Mn3NiN (Pm-3m): theory against experiment

Volume: experiment: 11.74 Å³/atom (diffraction) | calculated: SevenNet-l3i5 (machine-learned potential) 11.3 Å³/atom; PET-OMat-S (machine-learned potential) 11.34 Å³/atom; GGA-PBEsol 10.37 Å³/atom
Lattice constant a: experiment: 3.886 Å (cubic antiperovskite) | calculated: GGA-PBEsol 3.729 Å